First-principles data

| formula | symmetry | system | lab value | theory | remark | result |
|---|---|---|---|---|---|---|
| monoclinic Cu<sub>4</sub>AgRu<sub>3</sub> | Cm | - | - | SevenNet-0 (machine-learned potential) | without LO-TO splitting | ω<sub>max</sub>(Γ) 233 1/cm |
| Cu3Au-type SnNi<sub>3</sub> | - | - | - | PBEsol+SOC | - | average Fermi velocity 1.438 10⁵ m/s |
| tetragonal In<sub>2</sub>PdBr<sub>4</sub>Cl<sub>2</sub> | I4/mmm | -0.5% uniaxial strain along [001] | - | r2SCAN | - | V/N 28.6 A^3/atom |
| tetragonal Li<sub>2</sub>Co<sub>5</sub>Fe | I4/mmm | -2.4% uniaxial strain along [100] | - | PBEsol | - | total magnetic moment per atom 1.24 Bohr magnetons per atom |
| rhombohedral ZnMgSSe | R3m | +2% biaxial strain in the (10-10) plane | - | PBEsol | - | lowest zone-center optical phonon frequency (negative if imaginary) 67.88 1/cm |
| rhombohedral In<sub>4</sub>HgP<sub>4</sub>Te | R3m | - | - | HSE06 | - | computed direct band gap 0.334 eV |
| wurtzite zinc telluride | P6<sub>3</sub>mc | -2.4% biaxial strain in the (10-10) plane | unstrained ZnTe (F-43m): density 5.636 g/cm³ (300 K); unstrained ZnTe (wurtzite, P63mc): a = 4.31, c = 7.09 Å (298 K) | HSE06 | - | unit cell dimension c 6.957 Å; density 5.690 g cm⁻³; ⟨d<sub>NN</sub>⟩ 2.626 Å; shortest Te nearest-neighbour distance 2.626 Å; longest Te bond length in the first coordination shell 2.654 Å; lattice strain perpendicular to the (10-10) planes 1.983 % |
| cubic KCs<sub>2</sub>AsF<sub>6</sub> | Fm-3m | - | - | PBEsol+D3(BJ) | - | bulk elastic modulus 43 GPa |
| monoclinic ZrAg<sub>3</sub>Se<sub>4</sub> | Pc | - | - | optB88-vdW | doubtful: it includes the strain energy of another functional's geometry | ΔE<sub>f</sub> -0.36 eV atom⁻¹ |
| hexagonal silicon(IV) oxide | P6<sub>3</sub>22 | -3% uniaxial strain along [1-100] | - | HSE06 | - | strain energy per atom 3.681 meV atom⁻¹; uniaxial stress (tension positive) -2.337 GPa |
| orthorhombic Pd<sub>4</sub>Mo<sub>4</sub>VTi<sub>3</sub> | Pmm2 | - | - | HSE06 | doubtful: it includes the strain energy of another functional's geometry | total-energy difference E − E(ordered I4mm) -0.654 meV atom⁻¹ |
| tetragonal ZrSiS<sub>4</sub> | I4<sub>1</sub>/amd | - | - | PBEsol0 | - | computed direct band gap 3.373 eV |
| tetragonal Cs<sub>4</sub>AsI | P4/mmm | P2/m order with 67% unlike pairs | - | PBEsol | - | V/N 55.0 A^3/atom |
| trigonal V<sub>2</sub>W<sub>2</sub>SSe<sub>7</sub> | P3m1 | - | - | PBEsol+DMFT | - | computed energy band gap 0.00 eV |
| hexaiodobenzene (periodobenzene) | - | -0.75% biaxial strain in the (001) plane | unstrained C6I6 (P21/c): volume 25.07 Å³/atom (100 K, diffraction) | r²SCAN+D3(BJ) | - | V/N 25.1 A^3/atom |
| ZrVCu2Sn4 | P4mm | on the lattice of ZrVCu2Ge4 | - | PBEsol | - | electronic density of states near the Fermi level (within about 0.2 eV) 0.280 states/eV per atom; modulus of rigidity (Hill average) 101.6 GPa; Hill Young's modulus E<sub>H</sub> 270.6 GPa; elastic stiffness coefficient c<sub>11</sub> 385.0 GPa; elastic stiffness coefficient c<sub>12</sub> 298.7 GPa; elastic stiffness coefficient c<sub>13</sub> 196.2 GPa |
| WPd6Ga | P4/mmm | - | - | r2SCAN | - | ΔE<sub>f</sub> -0.24 eV atom⁻¹ |
| C26H26S2 | P-1 | at 2 GPa | C26H26S2 (P-1) at ambient pressure: volume 9.44 Å³/atom (120 K, diffraction) | HSE06+D3(BJ) | doubtful: the cell isn't fully relaxed | V/N 8.1 A^3/atom |
| B2 TiCo | Pm-3m | - | - | EAM (force field) | - | V/N 14.2 A^3/atom |
| tetragonal Ga<sub>7</sub>AsSb<sub>6</sub> | I-4m2 | - | - | r²SCAN+SOC | doubtful: it includes the strain energy of another functional's geometry | ΔE<sub>f</sub> -0.25 eV atom⁻¹ |
| monoclinic WSe<sub>3</sub>O<sub>12</sub> | C2 | - | - | HSE06 | - | computed direct band gap 1.660 eV |
| tetragonal AlNi<sub>2</sub>Mn | P4/mmm | - | - | LDA | - | lowest zone-center optical phonon frequency (negative if imaginary) 191.8 1/cm |
| monoclinic TiZr<sub>2</sub>HfTe<sub>8</sub> | P2/m | at 8 GPa | - | HSE06+D3(BJ) | - | electronic density of states near the Fermi level (within about 0.4 eV) 0.258 states/eV per atom |
| trigonal Sn<sub>2</sub>Pb<sub>4</sub>SeTe<sub>5</sub> | P3m1 | - | - | PBEsol | doubtful: the gap is so narrow that the bands may be inverted | m<sub>e</sub>* 0.11 m0 |
| CoNi3GeSi3 | R3 | - | - | r2SCAN | - | ΔE<sub>f</sub> -0.31 eV atom⁻¹ |
| CsRuO3 | R-3m | - | - | PBEsol | - | V/N 16.7 A^3/atom |
| AlB2-type yttrium diboride | P6/mmm | - | volume 11.98 Å³/atom (diffraction) | PET-OMat-S (machine-learned potential) | - | V/N 12.1 A^3/atom |
| orthorhombic ZnIrFe<sub>2</sub> | Cmmm | spins 120° spiral | - | HSE06 | - | electronic density of states near the Fermi level (within about 0.4 eV) 0.321 states/eV per atom; largest on-site spin moment 3.185 μB |
| rocksalt cadmium monosulfide | - | -4.5% biaxial strain in the (110) plane, other dimensions held | unstrained CdS (wurtzite, P63mc): band gap 2.41 eV (direct) | HSE06 | - | computed direct band gap 3.201 eV; strain energy per atom 56.80 meV atom⁻¹; mean in-plane normal stress in the tension-positive convention -10.67 GPa |
| orthorhombic Cu<sub>4</sub>RbFr<sub>3</sub> | Pmmm | -0.5% biaxial strain in the (001) plane | - | r²SCAN+rVV10+SOC | - | V/N 37.0 A^3/atom |
| triclinic C<sub>6</sub>H<sub>10</sub>N<sub>4</sub>O | P-1 | - | - | r²SCAN+D3(BJ) | doubtful | directionally averaged hole effective mass (harmonic mean) 4.781 m0 |
| trigonal Zn<sub>5</sub>PbSe<sub>6</sub> | P3m1 | - | - | SevenNet-0 (machine-learned potential) | without LO-TO splitting | ω<sub>max</sub>(Γ) 204 1/cm |